crystal; symmetry; method; remark; result; experimental value
NRhTi2; R-3m; r2SCAN; metallic, and in good metals electrons carry most of the heat; "κ_e (Wiedemann–Franz, 300 K) 20 W/m·K; B/G 2.70; longitudinal elastic wave velocity (v_l) 6.86 km s⁻¹; shear sound velocity 3.42 km s⁻¹; average acoustic velocity 3.84 km s⁻¹; Debye characteristic temperature 495 K; minimum phonon thermal conductivity 1.4 W/m·K"; -
Ti3Si; Pmmn; r2SCAN; metallic, and in good metals electrons carry most of the heat; "κ_e (Wiedemann–Franz, 300 K) 11 W/m·K; B/G 1.82; longitudinal elastic wave velocity (v_l) 7.32 km s⁻¹; shear sound velocity 4.12 km s⁻¹; average acoustic velocity 4.59 km s⁻¹; Debye characteristic temperature 548 K; minimum phonon thermal conductivity 1.4 W/m·K"; -
N2SZr3; P6_3/mmc; r2SCAN; metallic, and in good metals electrons carry most of the heat; "κ_e (Wiedemann–Franz, 300 K) 15 W/m·K; B/G 1.63; longitudinal elastic wave velocity (v_l) 7.58 km s⁻¹; shear sound velocity 4.41 km s⁻¹; average acoustic velocity 4.89 km s⁻¹; Debye characteristic temperature 606 K; minimum phonon thermal conductivity 1.6 W/m·K"; -
Cu2PSe4; I-42m; r2SCAN; metallic, and in good metals electrons carry most of the heat; "κ_e (Wiedemann–Franz, 300 K) 6.6 W/m·K; B/G 2.96; longitudinal elastic wave velocity (v_l) 3.46 km s⁻¹; shear sound velocity 1.67 km s⁻¹; average acoustic velocity 1.87 km s⁻¹; Debye characteristic temperature 198 K; minimum phonon thermal conductivity 0.47 W/m·K"; -
zinc metal (Zn); C2/m; r2SCAN; metallic, and in good metals electrons carry most of the heat; "κ_e (Wiedemann–Franz, 300 K) 86 W/m·K; B/G 1.98; longitudinal elastic wave velocity (v_l) 4.19 km s⁻¹; shear sound velocity 2.30 km s⁻¹; average acoustic velocity 2.57 km s⁻¹; Debye characteristic temperature 314 K; minimum phonon thermal conductivity 0.83 W/m·K"; "Zn (P63/mmc): longitudinal speed of sound = 4.21 km/s (polycrystal, 295 K), transverse speed of sound = 2.41 km/s (from measured elastic properties), mean speed of sound = 2.708 km/s (Debye average of CRC Handbook measured speeds); Zn (hexagonal, P63/mmc): Debye temperature = 310 K (approximate)"
La2Ru2GeSi; P4mm; r2SCAN; metallic, and in good metals electrons carry most of the heat; "κ_e (Wiedemann–Franz, 300 K) 11 W/m·K; B/G 1.86; longitudinal elastic wave velocity (v_l) 4.10 km s⁻¹; shear sound velocity 2.29 km s⁻¹; average acoustic velocity 2.55 km s⁻¹; Debye characteristic temperature 272 K; minimum phonon thermal conductivity 0.62 W/m·K"; -
Hg2Th; P6_3/mmc; r2SCAN; metallic, and in good metals electrons carry most of the heat; "κ_e at 300 K (Wiedemann–Franz, PBEsol+SOC) 9.9 W/m·K; B/G 2.27; longitudinal elastic wave velocity (v_l) 3.21 km s⁻¹; shear sound velocity 1.69 km s⁻¹; average acoustic velocity 1.89 km s⁻¹; Debye characteristic temperature 190 K; minimum phonon thermal conductivity 0.42 W/m·K"; -
B2BaIr2; I4/mmm; r2SCAN; metallic, and in good metals electrons carry most of the heat; "κ_e (Wiedemann–Franz, 300 K) 26 W/m·K; B/G 1.64; longitudinal elastic wave velocity (v_l) 4.43 km s⁻¹; shear sound velocity 2.57 km s⁻¹; average acoustic velocity 2.85 km s⁻¹; Debye characteristic temperature 325 K; minimum phonon thermal conductivity 0.78 W/m·K"; -
BaZn2; C2/c; r2SCAN; metallic, and in good metals electrons carry most of the heat; "κ_e (Wiedemann–Franz, 300 K) 9.5 W/m·K; B/G 3.44; longitudinal elastic wave velocity (v_l) 2.75 km s⁻¹; shear sound velocity 1.26 km s⁻¹; average acoustic velocity 1.42 km s⁻¹; Debye characteristic temperature 143 K; minimum phonon thermal conductivity 0.34 W/m·K"; -
ThRu; Cmcm; r2SCAN; metallic, and in good metals electrons carry most of the heat; "κ_e (Wiedemann–Franz, 300 K) 25 W/m·K; B/G 3.70; longitudinal elastic wave velocity (v_l) 3.62 km s⁻¹; shear sound velocity 1.62 km s⁻¹; average acoustic velocity 1.82 km s⁻¹; Debye characteristic temperature 193 K; minimum phonon thermal conductivity 0.48 W/m·K"; -
InPd6Ta; P4/mmm; r2SCAN; metallic, and in good metals electrons carry most of the heat; "κ_e (Wiedemann–Franz, 300 K) 50 W/m·K; B/G 2.27; longitudinal elastic wave velocity (v_l) 4.88 km s⁻¹; shear sound velocity 2.57 km s⁻¹; average acoustic velocity 2.88 km s⁻¹; Debye characteristic temperature 343 K; minimum phonon thermal conductivity 0.89 W/m·K"; -
AlB2-type zirconium boride; P6/mmm; r2SCAN; metallic, and in good metals electrons carry most of the heat; "κ_e (Wiedemann–Franz, 300 K) 140 W/m·K; B/G 1.02; longitudinal elastic wave velocity (v_l) 9.60 km s⁻¹; shear sound velocity 6.25 km s⁻¹; average acoustic velocity 6.86 km s⁻¹; Debye characteristic temperature 939 K; minimum phonon thermal conductivity 2.6 W/m·K"; Debye temperature = 585 K (calorimetric, low temperature, acoustic modes only convention, low-temperature heat capacity)